Compound & Space group & System & measured & Method & Remark & Result \\
\hline
PdS₂ & C2/c & temperature: 600, bands: hse06, doping: 19 & - & Boltzmann transport at a constant relaxation time (r²SCAN's bands fitted to HSE06's, with spin-orbit coupling) & - & S (p = 10¹⁹ cm⁻³, T = 600 K, constant τ) 524 μV/K; hole conductivity effective mass at 600 K and a carrier concentration of 10¹⁹ cm⁻³ 0.73 m₀; hole Fermi-surface complexity factor (carrier density 10¹⁹ cm⁻³, T = 600 K) 8.1; power factor S²σ at optimal hole doping at 600 K for a relaxation time of 10 fs 85.2 μW/(cm K²); maximum p-type power factor along the best axis at 600 K (τ = 10 fs) 120.0 μW/(cm K²); best-to-worst-axis S²σ ratio at 600 K, at the hole concentration that maximizes the best-axis S²σ 3.2 \\
Al₂SnO₄ & Ama2 & temperature: 300 & - & Boltzmann equation in PET-MAD, on a structure that the potential relaxed and DFT didn't & - & proportion of lattice thermal conductivity due to interband phonon tunnelling at 300 K (Boltzmann transport, machine-learned interatomic potential) 6.18 %; Γ_4ph/Γ_total of heat-carrying modes (300 K, BTE, ML potential) 10.4 %; thermal-conductivity-weighted median phonon mean free path at 300 K from the BTE with a machine-learning interatomic potential 21.3 nm; κ_lat (a axis, 300 K, MLIP-BTE) 4.40 W m-1 K-1; κ_L along b at 300 K (BTE, MLIP) 5.37 W m-1 K-1; lattice contribution to the c-axis thermal conductivity at 300 K from Boltzmann transport theory with a machine learning potential (MLP) 5.19 W m-1 K-1 \\
LaSeS & P21/c & temperature: 300 & - & Boltzmann equation in PET-MAD, on a structure that the potential relaxed and DFT didn't & - & mean LTC at 300 K (phonon Boltzmann equation, machine-learned force field) 2.32 W m-1 K-1; highest principal lattice thermal conductivity at 300 K from the Peierls–Boltzmann equation with a machine-learned force field 2.50 W m-1 K-1; lowest principal lattice thermal conductivity (LTC) at 300 K from a phonon BTE calculation with a machine learning potential (MLP) 2.18 W m-1 K-1; κ_L,max/κ_L,min at 300 K (MLIP, BTE) 1.15; average isotopically pure lattice thermal conductivity at 300 K (BTE, machine-learning potential) 2.34 W m-1 K-1; mode-averaged relative phonon linewidth ⟨Γ/ω⟩ (MLFF + BTE, 300 K) 1.78 % \\
Zr₂InC & R-3m & - & - & r2SCAN & - & ΔE_f -0.81 eV atom⁻¹ \\
LiMg₁₁HgAu₅Al₆O₂₄ & P2/m & - & - & r²SCAN with independent particles and HSE06's gap, at 589 nm & - & double refraction at 589 nm (if that is longer than the direct-gap wavelength) 0.505; real part of the refractive index at 589 nm (provided the direct gap exceeds the photon energy) 2.44 \\
ScCo₂In & Fm-3m & double counting: fixed, bands: r2scan, kelvin: 600 & - & r²SCAN+DMFT at 600 K with a fixed double counting, paramagnetic, with an assumed rate for phonons & with mostly assumed scattering & electrical resistivity at 600 K from dynamical mean-field theory 97 uOhm cm \\
Ca6ZrO8 & Fm-3m & - & - & Boltzmann equation in r²SCAN & - & proportion of κ_L due to wave-like phonon tunnelling at 300 K (Boltzmann equation, r2SCAN) 5.56 %; ratio of maximum to minimum directional lattice thermal conductivity at 300 K from the Boltzmann transport equation with the r2SCAN functional 1.00; lattice thermal conductivity along the least conductive direction at 300 K (BTE, r2SCAN) 7.47 W m-1 K-1; mean fractional phonon linewidth ⟨Γ/ω⟩ at T = 300 K from r²SCAN 1.9 %; isotropic average of the lattice thermal conductivity at 300 K at the r2SCAN level 7.47 W m-1 K-1 \\
Sc6RuSe2 & P-62m & - & - & PBEsol & - & bulk modulus B_0 85 GPa \\
dolomite-type BaTi(BO₃)₂ & - & - & static permittivity = 11.5 (ceramic, microwave frequency) & r²SCANh & - & static dielectric constant ε_0 16.0 \\
half-Heusler ZrPdGe & - & carriers: holes & - & full matrix elements in PBEsol, on HSE06's bands & - & full-matrix-element hole mobility 180 cm²/Vs \\
Ca₃Al₂Ge₃O₁₂ & Ia-3d & - & - & r²SCAN, averaged at 300 K, over all directions & - & avg. m_h* 7.48 m₀ \\
CsSbCl₃ & Pm-3m & - & - & G0W0 from r²SCAN & - & G0W0 band narrowing at the Fermi level (r2SCAN starting point) 4 %; occupied quasiparticle bandwidth from one-shot GW on r2SCAN 0.84 eV; quasiparticle renormalization factor Z at E_F from G₀W₀ on top of r²SCAN 0.66 \\
Cu₂Ti₃O₈ & C2/m & - & - & r²SCAN+U & without LO-TO splitting & ω_max(Γ) 707 cm-1 \\
CuNi₈F₂₄ & P1 & - & - & r2SCAN & - & volume per atom 11.1 Å³ per atom \\
BiZnO3 & R3 & - & - & r2SCAN & - & volume per atom 12.7 Å³ per atom \\
MgV2O3 & P-3m1 & temperature: 300 & - & r²SCAN+U & without scattering by spins & lattice thermal conductivity along the most conductive direction at 300 K (BTE, r2SCAN+U) 35.12 W m-1 K-1; average lattice thermal conductivity of the isotopically pure crystal at 300 K (BTE, r2SCAN+U) 31.65 W m-1 K-1; κ_L along a at 300 K (BTE, r2SCAN+U) 35.12 W m-1 K-1; lattice thermal conductivity along the b axis at 300 K (BTE, r2SCAN+U) 35.12 W m-1 K-1; lattice thermal conductivity along the c axis at 300 K (BTE, r2SCAN+U) 22.40 W m-1 K-1 \\
YMgZn2 & Fm-3m & - & - & r2SCAN & - & ΔE_f -0.37 eV atom⁻¹ \\
Li₂ZrAlB₈ & P6/mmm & - & - & r2SCAN & - & mass per unit volume 3.27 g cm⁻³; decomposition energy ΔE_d (compound minus competing phases) 142 meV/atom; cohesive energy 5.47 eV atom⁻¹; electronic density of states at the Fermi level N(E_F) 0.19 per eV per atom \\
clinocervantite (SbO₂) & - & - & SbO2 (Pna21): band gap = 3.26 eV (powder, UV-vis absorption at room temperature) & r²SCAN+rVV10 & - & computed E_gap 2.88 eV \\
Rb₂TlGaTe₄ & I-42m & - & - & r2SCAN & - & bulk modulus B_0 18 GPa \\
Sc₂In₂N & R-3m & - & - & r2SCAN & - & bulk modulus B_0 91 GPa \\
CrB₄O₆N & P6₃mc & - & - & r²SCAN+U & - & shear modulus 182 GPa; Young's modulus 447 GPa \\
Cs2Cd3Te4 & Ibam & - & volume = 37.08 Å³/atom (diffraction) & r2SCAN & - & volume per atom 39.5 Å³ per atom \\
CaTi₂NbIn₂ & P4/mmm & (001) surface plane & - & r2SCAN & - & surface energy σ 1.01 J/m² \\